{"formula": "monoclinic RhSb3Se3S5", "sg": "Cm, no. 8", "xc": "hybrid DFT (HSE06)", "calculated E_g [eV]": 0.00}
{"formula": "monoclinic tetraphosphorus nonasulfide", "sg": "P21/c, no. 14", "case": "uniaxial strain ∥ [100]: +1%", "measured": "unstrained P4S9 (P21/c): volume = 25.03 Å³/atom (diffraction)", "xc": "PET-OMAD-S+D3(BJ) (machine-learned potential)", "volume [Å³ per atom]": 22.1}
{"formula": "tetragonal FeCo2Ni", "sg": "I-4m2, no. 119", "xc": "DFT (LDA)", "remark": "without LO-TO splitting", "top zone-centre optical mode [cm-1]": 292}
{"formula": "trigonal Zr3TiC2Pb2", "sg": "P3m1, no. 156", "xc": "hybrid DFT (HSE06)", "bulk modulus B [GPa]": 133}
{"formula": "rhombohedral Mg2HfPO6", "sg": "R3, no. 146", "xc": "SevenNet-0 (machine-learned potential)", "lowest zone-center optical phonon frequency (negative if imaginary) [cm-1]": 123.5}
{"formula": "cubic Ba4Al6O12Te", "sg": "I-43m, no. 217", "xc": "DFT (r2SCAN)", "Poisson's ratio (Hill)": 0.298, "speed of sound (longitudinal, polycrystalline) [km s⁻¹]": 6.182, "v_t (polycrystal) [km s⁻¹]": 3.316, "Debye temperature Θ_D from the average sound velocity [K]": 411.3}
{"formula": "rhombohedral Mg4ZnS5", "sg": "R3m, no. 160", "xc": "DFT-PBEsol", "directional harmonic mean hole mass ⟨1/m_h*⟩⁻¹ [m0]": 0.623, "polycrystalline shear modulus in the Voigt-Reuss-Hill approximation [GPa]": 20.09, "Young's modulus (Voigt–Reuss–Hill average) [GPa]": 54.35, "C11 [GPa]": 95.44, "C12 [GPa]": 47.03}
{"formula": "monoclinic LaTlS2", "sg": "P2/m, no. 10", "case": "ordered P2/m structure with 67% unlike-atom pairs", "xc": "MACE-MPA-0 (machine-learned potential)", "volume [Å³ per atom]": 27.0}
{"formula": "orthorhombic VGeO4", "sg": "Pmmm, no. 47", "xc": "SOGGA11", "total magnetic moment per atom [Bohr magnetons per atom]": 0.16}
{"formula": "cubic triiron tetraoxide", "case": "uniaxial strain ∥ [110]: -1%", "measured": "unstrained Fe3O4 (spinel, Fd-3m): saturation moment per atom = 0.6 μB (from saturation magnetisation)", "xc": "hybrid DFT (HSE06)", "total magnetic moment per atom [Bohr magnetons per atom]": 0.57}
{"formula": "orthorhombic PbSi5", "sg": "Fmm2, no. 42", "case": "at a pressure of 2 GPa", "xc": "DFT-PBEsol", "N(E) within ~0.4 eV of E_F [states/eV per atom]": 0.131}
{"formula": "tetragonal Os4Pt5", "sg": "I4/mmm, no. 139", "xc": "hybrid DFT (HSE06)", "volume [Å³ per atom]": 14.6}
{"formula": "ThCr2Si2-type NpCo2Si2", "measured": "a = 3.877, c = 9.732 Å (ThCr2Si2 type)", "xc": "DFT-PBEsol", "remark": "not the ground state", "density [g/cm^3]": 9.697, "average nearest-neighbor distance [Å]": 2.392, "unit-cell edge length a [Å]": 3.805, "cell parameter along the c axis [Å]": 9.722, "average distance from the Co site to its 4 nearest neighbors [Å]": 2.250}
{"formula": "trigonal NaLiSnF6", "sg": "P312, no. 149", "xc": "PET-OMat-S (machine-learned potential)", "polycrystalline shear modulus in the Voigt-Reuss-Hill approximation [GPa]": 26.36, "Young's modulus (Voigt–Reuss–Hill average) [GPa]": 66.90, "C11 [GPa]": 77.74, "C12 [GPa]": 27.57, "C13 [GPa]": 34.40, "C33 [GPa]": 88.56}
{"formula": "hexagonal lutetium polonide", "sg": "P63/mmc, no. 194", "xc": "PET-MAD-S 1.6 (machine-learned potential)", "remark": "without LO-TO splitting", "top zone-centre optical mode [cm-1]": 122}
{"formula": "monoclinic YHO2", "sg": "P21/m, no. 11", "xc": "OFR2", "calculated E_g [eV]": 4.27}
{"formula": "orthorhombic Cu3Mo13", "sg": "Amm2, no. 38", "xc": "DFT (r2SCAN)", "volume [Å³ per atom]": 15.0}
{"formula": "monoclinic Y4SeTe5", "sg": "C2/m, no. 12", "case": "lattice parameters set to Y4STe5 values", "xc": "DFT-PBEsol", "Debye temperature Θ_D from the average sound velocity [K]": 200.7}
{"formula": "tetragonal Al2CS", "sg": "I-42d, no. 122", "xc": "PBEsol+D3", "remark": "without LO-TO splitting", "top zone-centre optical mode [cm-1]": 790}
{"formula": "trigonal TiSTe", "sg": "P3m1, no. 156", "case": "biaxial ε_∥ = +2.4%, (0001) plane", "xc": "r2SCAN+D3(BJ)", "(0001) out-of-plane strain [%]": -1.415}
{"formula": "trigonal Hf3Ta2NbN6", "sg": "P3m1, no. 156", "xc": "SevenNet-l3i5 (machine-learned potential)", "polycrystalline shear modulus in the Voigt-Reuss-Hill approximation [GPa]": 130.3, "Young's modulus (Voigt–Reuss–Hill average) [GPa]": 339.6, "C11 [GPa]": 460.0, "C12 [GPa]": 192.9, "C13 [GPa]": 197.1, "C33 [GPa]": 501.0}
{"formula": "tetragonal Cd5OS4", "sg": "I-4m2, no. 119", "xc": "DFT (r2SCAN)", "electron band mass [m0]": 0.14}
{"formula": "hexagonal Hf2CAs", "sg": "P63/mmc, no. 194", "xc": "DFT (r2SCAN)", "density [g/cm^3]": 11.64, "average nearest-neighbor distance [Å]": 2.435, "unit-cell edge length a [Å]": 3.448, "cell parameter along the c axis [Å]": 12.30, "average distance from the As site to its 6 nearest neighbors [Å]": 2.712}
{"formula": "monoclinic InAlS2", "sg": "C2/c, no. 15", "xc": "DFT-PBEsol", "density [g/cm^3]": 3.681, "average nearest-neighbor distance [Å]": 2.431, "unit-cell edge length a [Å]": 9.809, "b lattice parameter [Å]": 8.041, "cell parameter along the c axis [Å]": 5.885, "cell angle beta (conventional cell) [°]": 126.8}